First-principles data

ordered W0.5Mo0.5 in Cmmm (-3.6% (001) biaxial strain) was studied in RPBE, where its average volume per atom equals 15.5 Å³/atom. Li2Pt in P6_3/mmc was studied in GGA-PBE, where its average volume per atom equals 14.0 Å³/atom. In the lab, Li2Pt (P6/mmm) shows a volume of 13.52 Å³/atom (diffraction). Within r²SCAN+rVV10, Lu2F3Cl3 in P-6m2 is found to have an average volume per atom of 16.1 Å³/atom. tetragonal perovskite BaO3Ti was studied in MACE-MPA-0+D3(BJ) (machine-learned potential), where its average volume per atom equals 13.0 Å³/atom. Experimentally, BaO3Ti (P4mm) has a volume of 12.85 Å³/atom (diffraction). Within LDA, ordered In0.75Ga0.25P in I-43m is found to have an average volume per atom of 19.1 Å³/atom. ordered Sn0.4Ge0.6 in Cm (+1.5% (001) biaxial strain) was studied in PET-MAD-S 1.6 (machine-learned potential), where its average volume per atom equals 28.3 Å³/atom. GePb7Sn2 in Imm2 was studied in PET-OMat-S (machine-learned potential), where its average volume per atom equals 39.9 Å³/atom. Within GGA-PBEsol, AuCo2Cu3Sn6 in P312 ([11-20] axis strained uniaxially by +1.2%) is found to have an average volume per atom of 18.3 Å³/atom. InGaTe2 in P4/mmm was studied in LDA, where its average volume per atom equals 26.2 Å³/atom. Within GGA-PBEsol, B2 NiAl in Pm-3m is found to have an average volume per atom of 11.7 Å³/atom. In the lab, it shows a volume of 11.96 Å³/atom (diffraction). CoNi4Si10 in C2/m was studied in MACE-MPA-0 (machine-learned potential), where its average volume per atom equals 13.3 Å³/atom. Within GGA-PBEsol, MnPtSb in F-43m is found to have an average volume per atom of 19.9 Å³/atom. In the lab, it shows a volume of 19.96 Å³/atom (diffraction). Within MACE-MPA-0 (machine-learned potential), Mg7Ta in Fm-3m (+3% uniaxial strain along [001]) is found to have an average volume per atom of 21.2 Å³/atom. Within MACE-MPA-0 (machine-learned potential), Li2O3Sb2Te3 in R3 is found to have an average volume per atom of 22.3 Å³/atom. Ag3Cu3Sn2 in Pm was studied in GGA-PBEsol, where its average volume per atom equals 16.3 Å³/atom. Ti in Im-3m was studied in r²SCAN+SOC, where its average volume per atom equals 17.2 Å³/atom. In experiments on Ti (Im-3m), the volume is 17.68 Å³/atom (298 K, diffraction). Within GGA-PBEsol, Al3AsP2 in P3m1 ([0001] axis strained uniaxially by -0.75%) is found to have an average volume per atom of 21.2 Å³/atom. GaLuN3Y in Imm2 (P = 12 GPa) was studied in GGA-PBE, where its average volume per atom equals 12.1 Å³/atom. Within PBE+D3(BJ), AuGaSTe in R3m (P = 1.5 GPa) is found to have an average volume per atom of 24.8 Å³/atom. Within PBE+D3(BJ), Sn in Fd-3m (P = 8 GPa) is found to have an average volume per atom of 30.8 Å³/atom. When Sn (Fd-3m) at ambient pressure is measured, the volume is 34.19 Å³/atom (diffraction). NbOS5TaTl2 in Pmmm was studied in GGA-PBEsol, where its average volume per atom equals 20.8 Å³/atom. ordered Ga0.5Al0.5P in P3m1 ([0001] axis strained uniaxially by -0.5%) was studied in CHGNet 0.3.0+D3(BJ) (machine-learned potential), where its average volume per atom equals 20.1 Å³/atom. Within r²SCAN, B2K3NbO12Ta2 in Amm2 is found to have an average volume per atom of 13.2 Å³/atom. Within PET-OMat-S (machine-learned potential), GaIn2P3 in Imm2 ([001] axis strained uniaxially by -1.6%) is found to have an average volume per atom of 24.3 Å³/atom. Within GGA-PBE, face-centered cubic Au is found to have an average volume per atom of 17.9 Å³/atom. When it is measured, the volume is 16.96 Å³/atom (diffraction). Within MACE-MPA-0 (machine-learned potential), ordered In0.5Ga1.5NSb in Cm is found to have an average volume per atom of 22.3 Å³/atom. ordered Co2Ge0.5Si0.5 in P-6m2 was studied in MACE-MPA-0 (machine-learned potential), where its average volume per atom equals 11.3 Å³/atom. Within PBE+D3(BJ), ordered InTe0.25Se0.25S0.5 in P3m1 (P3m1 atomic arrangement with 12% mixed pairs) is found to have an average volume per atom of 29.2 Å³/atom. Within PET-MAD-S 1.6 (machine-learned potential), Zn5S3Se2 in R3m is found to have an average volume per atom of 20.8 Å³/atom. InNi2Sn in Fm-3m (-1% (001) biaxial strain) was studied in vdW-DF-cx, where its average volume per atom equals 15.2 Å³/atom. Within GGA-PBE, ErNd4Ni2Ga in I4/mcm is found to have an average volume per atom of 25.1 Å³/atom. AlFe in Pm-3m was studied in GGA-PBEsol, where its average volume per atom equals 11.5 Å³/atom. Measurements on it find a volume of 12.32 Å³/atom (diffraction).